BeCd3Te4 (I-42m); PET-MAD-S 1.6 (machine-learned potential); atomic volume 31.4 Å³/atom
IrPbRhSc3 (I4/mmm); GAM; atomic volume 20.0 Å³/atom
Co3GeO4 (I-42m); PBEsol; atomic volume 11.2 Å³/atom
Ge4Hf2Ni4W (Immm); HSE06; atomic volume 14.2 Å³/atom
A15 Nb3Si (Pm-3n), +2.4% uniaxial strain along [001]; PET-OMat-S (machine-learned potential); atomic volume 17.0 Å³/atom [observed: unstrained Nb3Si (Pm-3m): volume 18.79 Å³/atom (diffraction)]
Li2SnTe3 (Imm2); SCAN0; atomic volume 32.1 Å³/atom
Sc4AsP3S8Se8 (C2); PET-OMat-S (machine-learned potential); atomic volume 26.2 Å³/atom
V8Re (I4/mmm); r2SCAN; atomic volume 13.4 Å³/atom
Fe9Hf2Sc (R-3m), (0001) biaxial strain, ε = +4.5%; PBEsol; atomic volume 13.6 Å³/atom
calcium indium oxide (I4/mmm); r2SCAN; atomic volume 13.1 Å³/atom
RhSn2 (Fm-3m); PET-MAD-S 1.6 (machine-learned potential); atomic volume 21.2 Å³/atom [observed: RhSn2 (I4/mcm): volume 19.25 Å³/atom (diffraction)]
C6H14O5 (C2); rVV10; atomic volume 7.7 Å³/atom [observed: volume 7.92 Å³/atom (296 K, diffraction)]